Simulation summary

Cd3In in Pm-3m, under biaxial strain of +1.6% in the (001) plane by r²SCAN-L (remark: doubtful) -> E_strained − E_unstrained 2.785 meV/atom
ordered W0.75Mo0.25S2 in Imm2, P = 8 GPa by r²SCAN+rVV10 -> calculated bandgap energy 0.68 eV [observed: W0.75Mo0.25S2 (alloy, P63/mmc): band gap 2.27 eV (1 layer, 300 K, scanning tunnelling spectroscopy)]
AgCu3Au3 in I4mm by HSE06 -> average DOS within approximately ±0.2 eV of the Fermi level 0.222 states/eV per atom
Pb2SnMg2Se5 in I4mm by PET-OMat-S (machine-learned potential) -> mean atomic volume 26.6 Å³/atom
Mn7Fe2O6 in C2/m by PBEsol -> calculated bandgap energy 0.00 eV
PdCoNi2Ge2 in P-6m2 by PBEsol -> mean atomic volume 12.3 Å³/atom
Zr2CrAu in P4/mmm, lattice parameters set to Zr2MoAu values by HSE06 -> average DOS within approximately ±0.2 eV of the Fermi level 0.521 states/eV per atom, avg. Fermi velocity vF 5.594 10⁵ m/s
L12 PtNi3 in Pm-3m, no spin by PBEsol -> mean atomic volume 11.5 Å³/atom